Computed values

tungsten ditelluride, sheet, bilayer, parallel stacking, Te above a hollow site / PBEsol (remark: doubtful) / ionization potential (IP) 4.7 eV
MoS2, sheet / LDA / electron affinity (EA) 4.2 eV
NbTaHfC3 (P3m1) / revPBE / calculated Eg 0.0 eV
GeSb2S4, sheet / LDA (remark: doubtful) / electron affinity (EA) 5.2 eV
ScInB2O6 (R-3), 1 + 1 superlattice / MACE-MPA-0 (machine-learned potential) / Debye temperature from elastic wave velocities 615.5 K
NbTaO4F2 (P4/mmm), 1:1 superlattice / SevenNet-l3i5 (machine-learned potential) / VRH shear modulus G 81.71 GPa / modulus of elasticity (Hill average) 211.4 GPa / elastic stiffness c11 338.7 GPa / elastic stiffness c12 223.7 GPa / elastic stiffness c13 29.07 GPa / elastic stiffness c33 331.3 GPa
Al4V2ScHfSb4 (C222), 2:2 superlattice / LDA / atomic volume 18 A^3/atom
SnTeSe (C2/m) / PBE+D3(BJ) / atomic volume 28 A^3/atom
AlGa2As2Sb (Imm2) / HSEsol / calculated Eg 0.9 eV
SnSi (R-3m) / r2SCAN / atomic volume 27 A^3/atom
CrPI, sheet / LDA / formation energy per atom 0.1 eV atom⁻¹
Co3SiGe (P-6m2), 3 + 3 superlattice / PBEsol / calculated Eg 0.0 eV
hexagonal yttrium oxide (P-3m1) / PET-MAD-S 1.6 (machine-learned potential) / atomic volume 14 A^3/atom; vs measured: Y2O3 (Ia-3): volume = 14.81 Å³/atom (diffraction)
SrO2 (Cmcm) / PBEsol / electron effective mass m* 1.08 m_0
rutile SnO2 (P42/mnm) / r2SCAN / atomic volume 12 A^3/atom; vs measured: volume = 11.91 Å³/atom (diffraction)
TiWCo4 (F-43m) / EAM (force field) / bulk modulus B 194 GPa
Re6WMo (P-6m2), 2:2 superlattice / LDA (remark: doubtful: it includes the strain energy of another functional's geometry) / formation energy per atom 0.1 eV atom⁻¹
zinc-blende GaP (F-43m) / HSE06@PBE / calculated Eg 2.3 eV; vs measured: band gap = 2.3 eV (p-type)
GaAlPt2Hf4 (Pmmm), 1:1 superlattice / LDA (remark: doubtful: it includes the strain energy of another functional's geometry) / formation energy per atom -0.7 eV atom⁻¹
GaInS2, sheet, 2L, θ = 180°, S atop In / PBE / calculated Eg 1.4 eV
WGeSi (I4mm) / PBEsol / crystallographic density Dx 11.14 g cm⁻³ / average distance from each atom to its closest neighbor 2.627 angstrom / length of lattice vector a 3.256 angstrom / c-axis length 8.006 angstrom / mean separation ⟨d⟩ between tungsten and its 10 closest neighbors 2.658 angstrom
TiNiSi (F-43m) / PBE / formation energy per atom -0.8 eV atom⁻¹
tantalum dioxyfluoride (P4/mmm) / PBEsol (remark: doubtful) / electron effective mass m* 0.51 m_0
SiGeN2O (Cm), 1:1 superlattice / PBE / electron effective mass m* 0.45 m_0
molybdenum diselenide, sheet, two monolayers in the same orientation, selenium above molybdenum / LDA / bilayer binding energy 0.211 J m-2
Ba2ZrTiO6 (P4/mmm), 2 + 2 superlattice / PBE+U (remark: doubtful) / hole conductivity effective mass (directional harmonic mean) 1.422 m_0
Zn2GeSe2S2 (P-42m), 2 + 2 superlattice / PET-MAD-S 1.6+D3(BJ) (machine-learned potential) / VRH shear modulus G 26.61 GPa / modulus of elasticity (Hill average) 66.81 GPa / ν (Hill average) 0.255 / speed of sound (longitudinal, polycrystalline) 4.236 km s⁻¹ / transverse sound velocity vt of the polycrystalline aggregate 2.428 km s⁻¹ / Debye temperature from elastic wave velocities 285.1 K
Pd2GeSi (Pmc21) / PET-MAD-S 1.6 (machine-learned potential) / formation energy per atom -0.4 eV atom⁻¹
NiPt2 (Fm-3m) / PBEsol / net spin moment 0.6 μ_B/atom
W4AlTi (Cmmm), 1:1 superlattice / PBE / atomic volume 16 A^3/atom
Ge4S2TeSe (Pm), 3:3 superlattice / PBEsol / formation energy per atom -0.2 eV atom⁻¹
WFe (Pm-3m), 1:1 superlattice / PET-OMat-S (machine-learned potential) / atomic volume 14 A^3/atom